DFT results

At the PET-MAD-S 1.6 (machine-learned potential) level, rhombohedral B2AsSb (No. 160) shows an average volume per atom of 16 Å³ per atom.
According to PET-OMAD-S (machine-learned potential), tetragonal TiHfSr3O7 (No. 107) has an average volume per atom of 14 Å³ per atom.
According to PET-OMAD-S (machine-learned potential), monoclinic PdPt3Ge4 (No. 6) (under uniaxial strain of +1% in the [010] direction) has an average volume per atom of 16 Å³ per atom.
According to PET-OMat-S (machine-learned potential), monoclinic ordered Hf0.25Ti0.75Si (No. 6) (under uniaxial strain of -1.5% in the [100] direction) has an average volume per atom of 15 Å³ per atom.
According to DFT-LDA, orthorhombic GeSi2O6 (No. 21) (biaxial ε_∥ = -0.5%, (001) plane) has an average volume per atom of 14 Å³ per atom.
At the CHGNet 0.3.0 (machine-learned potential) level, rhombohedral LaCsNF (No. 160) shows an average volume per atom of 23 Å³ per atom.
According to vdW-DF, orthorhombic Zr2PbBaO6 (No. 25) has an average volume per atom of 16 Å³ per atom.
According to GGA-PBEsol, rhombohedral ordered Sc0.5In0.5N (No. 166) (2 GPa) has an average volume per atom of 12 Å³ per atom.
At the optB88-vdW level, tetragonal WVGe2Si2 (No. 123) (biaxial ε_∥ = -2%, (001) plane) shows an average volume per atom of 14 Å³ per atom.
According to DFT-LDA, tetragonal LuLaMgO4 (No. 107) has an average volume per atom of 12 Å³ per atom.
At the rigid-ion Morse (force field) level, monoclinic ordered Sn0.5Si0.5O2 (No. 3) (biaxial ε_∥ = +1.6%, (100) plane) shows an average volume per atom of 15 Å³ per atom.
At the GGA-PBE level, monoclinic ordered Mg0.75Cd0.25F2 (No. 12) shows an average volume per atom of 12 Å³ per atom.
Experimentally, YF3 (Pnma) has a volume of 11.95 Å³/atom (diffraction). At the GGA-PBEsol level, rhombohedral YF3 (No. 167) shows an average volume per atom of 20 Å³ per atom.
At the SevenNet-l3i5+D3(BJ) (machine-learned potential) level, hexagonal AlGaIn2O6 (No. 187) (biaxial ε_∥ = +1.5%, (11-20) plane) shows an average volume per atom of 12 Å³ per atom.
At the SevenNet-0 (machine-learned potential) level, trigonal ordered InP0.5As0.5 (No. 156) shows an average volume per atom of 28 Å³ per atom.
According to DFT-LDA, Mg2HfGeO6 (R3) has an average volume per atom of 10 Å³ per atom.